r2SCAN+rVV10 predicts that vanadium on the Mo site (next to 1 S, 2 Se and 3 Te) in Mo$_3$S$_2$SeTe$_3$ in Cm, #8 (1 in 15) (remark: doubtful: two programs disagree under rVV10) has a lattice constant a of 13.47 Å.

DFT-r2SCAN predicts that N on the Se site (6-fold site) in Ti$_3$Se$_4$ in P6$_3$/m, #176 (12.5% N) has a lattice constant a of 9.774 Å, a lattice constant c of 3.384 Å, a mean distance from the doped site to its 6 nearest neighbours of 2.318 Å and a change in volume per atom of -7.744 %.

DFT-PBEsol predicts that Ag on the Fe site (site 1 of 3) in MnFe$_6$Co$_7$ in P2/m, #10 (16.7% Ag) has a lattice constant a of 2.466 Å, a lattice constant b of 3.931 Å, a lattice constant c of 16.45 Å, a mean distance from the doped site to its 8 nearest neighbours of 2.595 Å and a change in volume per atom of 4.170 %.

DFT-r2SCAN predicts that Ge on the N site (5-fold site) in CsLi$_2$H$_6$N$_3$ in Cmcm, #63 (1 in 12) has a lattice constant a of 9.195 Å, a lattice constant b of 11.49 Å, a lattice constant c of 5.369 Å, a mean distance from the doped site to its 2 nearest neighbours of 1.582 Å and a change in volume per atom of 8.968 %.

In experiments on RbAuCl4 (C2/c), b = 5.902 Å (crystal structure determination, on the paper's own axes). DFT-HSE06 predicts that RbAuCl$_4$ in C2/c, #15 has a lattice constant a of 12.66 Å, a lattice constant b of 6.011 Å and a lattice constant c of 10.31 Å.

DFT-r2SCAN gives MgLaSn in P31m, #157 a lattice constant a of 7.966 Å and a lattice constant c of 4.674 Å.

DFT-r2SCAN predicts that La$_2$YLu$_3$O$_9$ in P3m1, #156 has a lattice constant a of 3.715 Å and a lattice constant c of 17.65 Å.

DFT-HSE06 gives Mg$_2$ZnN$_2$ in I4/mmm, #139 a lattice constant a of 3.129 Å, a lattice constant c of 12.18 Å, a density of 3.956 g/cm³, a mean distance to the nearest neighbour of 1.957 Å and a shortest distance between two atoms of 1.828 Å.

DFT-r2SCAN predicts that CoPS in Pmn21 has a lattice constant a of 3.373 Å, a lattice constant b of 4.440 Å and a lattice constant c of 5.390 Å.

DFT-r2SCAN gives Ta on the Ti site in ScTiNi$_4$Al$_2$ in P4/mmm, #123 (1 in 4) a lattice constant a of 4.196 Å, a lattice constant c of 5.962 Å, a mean distance from the doped site to its 8 nearest neighbours of 2.532 Å and a change in volume per atom of 0.680 %.

DFT-PBEsol gives vanadium on the Fe site (next to 8 Fe) in Fe$_3$Si in Fm$\bar{3}$m, #225 (1 in 24) a lattice constant a of 5.523 Å, a mean distance from the doped site to its 8 nearest neighbours of 2.384 Å and a change in volume per atom of -0.242 %.

DFT-r2SCAN gives Mg on the Hf site in polar orthorhombic HfO$_2$ in Pca2$_1$, #29 (1 in 8) a lattice constant a of 5.159 Å, a lattice constant b of 5.036 Å, a lattice constant c of 5.085 Å, a mean distance from the doped site to its 7 nearest neighbours of 2.177 Å and a change in volume per atom of 0.264 %.

DFT-r2SCAN gives HfMoNi$_6$ in P$\bar{6}$m2, #187 a lattice constant a of 5.109 Å and a lattice constant c of 4.263 Å.

DFT-HSE06 predicts that vanadium on the Cd site (site 1 of 2) in ordered Mg$_{0.4}$Cd$_{0.6}$Te in Cm, #8 (1 in 9) has a lattice constant a of 7.956 Å, a lattice constant b of 22.96 Å, a lattice constant c of 4.614 Å, a mean distance from the doped site to its 4 nearest neighbours of 2.784 Å and a change in volume per atom of -0.447 %.

DFT-r2SCAN predicts that I on the Se site in Cd$_6$SSe$_2$Te$_3$ in C222, #21 (1 in 4) has a lattice constant a of 6.414 Å, a lattice constant b of 19.23 Å, a lattice constant c of 6.326 Å, a mean distance from the doped site to its 4 nearest neighbours of 3.084 Å and a change in volume per atom of 3.910 %.

DFT-r2SCAN gives W on the Ta site (site 2 of 2) in Ta$_3$Mo$_8$ in C2/m, #12 (1 in 9) a lattice constant a of 13.14 Å, a lattice constant b of 4.500 Å, a lattice constant c of 6.946 Å, a mean distance from the doped site to its 8 nearest neighbours of 2.756 Å and a change in volume per atom of -0.325 %.

r2SCAN+D3(BJ) gives Sb on the Ge site in orthorhombic CuGeO$_3$ (12.5% Sb) (remark: not the ground state) a lattice constant a of 8.187 Å, a lattice constant b of 2.974 Å, a lattice constant c of 4.887 Å, a mean distance from the doped site to its 4 nearest neighbours of 1.943 Å and a change in volume per atom of 1.384 %.

DFT-r2SCAN predicts that Bi on the Nb site (site 2 of 4) in Ta$_3$Nb$_4$N$_7$ in P3m1, #156 (6.25% Bi) has a lattice constant a of 2.956 Å, a lattice constant c of 20.30 Å, a mean distance from the doped site to its 6 nearest neighbours of 2.418 Å and a change in volume per atom of 1.423 %.

DFT-r2SCAN predicts that Au substituting for Pt (next to 4 Ge, 3 Pd and 3 Pt) in PdPt2NiGe2 in P3m1 (1 in 12) has a lattice constant a of 4.012 Å, a lattice constant c of 6.525 Å, a mean distance from the doped site to its 10 nearest neighbours of 2.791 Å and a change in volume per atom of 0.710 %.

DFT-r2SCAN gives NiPt in C2/m, #12 a lattice constant a of 5.335 Å, a lattice constant b of 5.335 Å and a lattice constant c of 7.852 Å.

r2SCAN+D3(BJ) gives I on the S site (site 1 of 3) in TaMoS$_3$Se in Cm, #8 (1 in 18) a lattice constant a of 12.69 Å, a lattice constant b of 3.299 Å, a lattice constant c of 5.722 Å, a mean distance from the doped site to its 3 nearest neighbours of 2.761 Å and a change in volume per atom of 2.893 %.

r2SCAN+D3(BJ) predicts that HfTaTe$_2$Se$_2$ in P2/m, #10 has a lattice constant a of 6.605 Å, a lattice constant b of 3.696 Å, a lattice constant c of 6.426 Å, a density of 8.188 g/cm³, a mean distance to the nearest neighbour of 2.683 Å and a mean distance from Te to its 3 nearest neighbours of 2.819 Å.

DFT-r2SCAN gives HfNb2Sn in P21/m a lattice constant a of 4.293 Å, a lattice constant b of 3.698 Å, a lattice constant c of 10.40 Å, a density of 9.915 g/cm³, a mean distance to the nearest neighbour of 2.858 Å and a β of the conventional cell of 101.6 °.

DFT-r2SCAN gives Ta on the Ir site in A15 Nb$_3$Ir (1 in 8) a lattice constant a of 5.162 Å, a mean distance from the doped site to its 12 nearest neighbours of 2.903 Å and a change in volume per atom of 0.867 %.

DFT-r2SCAN predicts that As on the S site (site 1 of 2) in SnHgS$_2$ in P3m1, #156 (1 in 18) has a lattice constant a of 3.672 Å, a lattice constant c of 9.526 Å, a mean distance from the doped site to its 3 nearest neighbours of 2.642 Å and a change in volume per atom of -0.977 %.

DFT-r2SCAN gives Ba$_4$SrAu in P2$_1$/m, #11 a lattice constant a of 7.134 Å, a lattice constant b of 8.719 Å and a lattice constant c of 10.60 Å.

DFT-r2SCAN predicts that W on the Ta site in Na$_2$LiTaS$_4$ in P$\bar{4}$2m, #111 (1 in 4) has a lattice constant a of 6.864 Å, a lattice constant c of 6.063 Å, a mean distance from the doped site to its 4 nearest neighbours of 2.246 Å and a change in volume per atom of -0.555 %.

DFT-r2SCAN predicts that TaPt2Pd in Pmmn has a lattice constant a of 4.571 Å, a lattice constant b of 5.552 Å, a lattice constant c of 4.864 Å, a density of 18.23 g/cm³, a mean distance to the nearest neighbour of 2.764 Å and a shortest distance between two atoms of 2.761 Å.

DFT-r2SCAN gives Cu on the Pd site (next to 8 Pd and 4 W) in WPd$_7$ in I4/mmm, #139 (3.57% Cu) a lattice constant a of 3.924 Å, a lattice constant c of 15.41 Å, a mean distance from the doped site to its 12 nearest neighbours of 2.692 Å and a change in volume per atom of -0.495 %.

DFT-r2SCAN predicts that Cd on the In site (next to 8 Ag and 4 In) in Ag$_5$In$_3$ in Cmmm, #65 (1 in 12) has a lattice constant a of 8.176 Å, a lattice constant b of 8.617 Å, a lattice constant c of 4.347 Å, a mean distance from the doped site to its 12 nearest neighbours of 3.010 Å and a change in volume per atom of -0.623 %.

In the lab, Cu2HgGeTe4 (I-42m) shows a = 6.129 Å (tetragonal) and a density of 6.743 g/cm³ (tetragonal, calculated from X-ray cell). DFT-r2SCAN predicts that stannite Cu2HgGeTe4 in I-42m has a lattice constant a of 6.187 Å, a lattice constant c of 11.99 Å, a density of 6.591 g/cm³, a mean distance to the nearest neighbour of 2.613 Å and a shortest distance between two atoms of 2.569 Å.

DFT-r2SCAN predicts that TaIr$_{17}$Al$_{54}$ in R3m, #160 has a lattice constant a of 12.84 Å and a lattice constant c of 23.37 Å.